Calculated properties

Measurements on unstrained Ta (Im-3m) find a plasma energy of 7.2 eV (295 K, Drude fit) and a plasma energy of 6.2 eV.
Task: estimate the r2SCAN result for Ta (space group Im-3m) (-1% biaxial strain in the (111) plane).
Answer: electronic DOS in a window of about ±0.2 eV centered on the Fermi energy 1.278 states/eV per atom, average Fermi velocity 6.139 10⁵ m/s, Drude ħω_p (rms average over x, y and z) 8.923 eV, ħω_p,ab 8.930 eV, Drude ħω_p (c-axis component) 8.909 eV and ρ0λ averaged over transport directions 4.295 10⁻¹⁶ Ω m²

Task: estimate the rVV10 result for InPbTe (space group R-3m).
Answer: electronic DOS in a window of about ±0.2 eV centered on the Fermi energy 0.244 states/eV per atom, GH 7.81 GPa, VRH Young's modulus 21.13 GPa, elastic constant C11 32.78 GPa, elastic constant C12 17.38 GPa and elastic constant C13 19.37 GPa

Task: estimate the r2SCAN+SOC result for CuGaW2O6 (space group R3) (under biaxial strain of +1.6% in the (0001) plane, other dimensions fixed).
Answer: electronic DOS in a window of about ±0.2 eV centered on the Fermi energy 0.531 states/eV per atom, E_strain 7.128 meV atom⁻¹ and average in-plane stress (tensile positive) 6.420 GPa

Task: estimate the LDA (VWN) result for WNbS2Se2 (space group P3m1).
Answer: electronic DOS in a window of about ±0.2 eV centered on the Fermi energy 0.486 states/eV per atom

Task: estimate the PBEsol result for Hf2PdSi2 (space group Immm) (at 3 GPa).
Answer: electronic DOS in a window of about ±0.2 eV centered on the Fermi energy 0.527 states/eV per atom

Q: What does optB88-vdW give for CoAuBi3 (space group P21/m)?
A: The electronic DOS in a window of about ±0.2 eV centered on the Fermi energy is 0.604 states/eV per atom.

Q: What does HSE06 give for NbCr2C2 (space group R-3m)?
A: The electronic DOS in a window of about ±0.2 eV centered on the Fermi energy is 0.680 states/eV per atom.

Task: estimate the HSE06 result for Hf2InS (space group R3m).
Answer: electronic DOS in a window of about ±0.2 eV centered on the Fermi energy 0.451 states/eV per atom and average Fermi velocity 3.773 10⁵ m/s

Task: estimate the LDA result for Ta2V3Mn (space group R-3m).
Answer: electronic DOS in a window of about ±0.2 eV centered on the Fermi energy 0.470 states/eV per atom

Q: What does r2SCAN give for Sn5Pb3Si2 (space group Cm) (lattice parameters set to Sn5Ge3Si2 values)?
A: The electronic DOS in a window of about ±0.2 eV centered on the Fermi energy is 0.050 states/eV per atom.

Q: What does LDA give for Pd3In (space group Pmm2)?
A: The electronic DOS in a window of about ±0.2 eV centered on the Fermi energy is 0.537 states/eV per atom and the average Fermi velocity is 3.928 10⁵ m/s.

Q: What does PBEsol give for Sn3Ge2Si3 (space group P3m1) (under 2 GPa)?
A: The electronic DOS in a window of about ±0.2 eV centered on the Fermi energy is 0.190 states/eV per atom.

Task: estimate the LDA result for FeCoNi2 (space group P4/mmm) (under biaxial strain of +2% in the (001) plane, other dimensions fixed).
Answer: electronic DOS in a window of about ±0.2 eV centered on the Fermi energy 0.886 states/eV per atom, average Fermi velocity 2.923 10⁵ m/s, near-EF spin polarization -51.12 %, largest local spin magnetic moment μ_spin 2.587 Bohr magnetons, E_strain 13.07 meV atom⁻¹ and average in-plane stress (tensile positive) 9.837 GPa

Task: estimate the HSE06 result for SrMgAu2Si2 (space group P-3m1).
Answer: electronic DOS in a window of about ±0.2 eV centered on the Fermi energy 0.305 states/eV per atom, GH 41.57 GPa, VRH Young's modulus 105.9 GPa, elastic constant C11 179.4 GPa, elastic constant C12 63.16 GPa and elastic constant C13 45.66 GPa

Q: What does LDA give for TiIn (space group P4/mmm) (lattice parameters set to MnIn values)?
A: The electronic DOS in a window of about ±0.2 eV centered on the Fermi energy is 0.683 states/eV per atom and the average Fermi velocity is 4.091 10⁵ m/s.

Q: What does HSE06 give for ZnGdPtGe2 (space group I-4m2)?
A: The electronic DOS in a window of about ±0.2 eV centered on the Fermi energy is 0.167 states/eV per atom, the near-EF spin polarization is -7.37 % and the largest local spin magnetic moment μ_spin is 7.134 Bohr magnetons.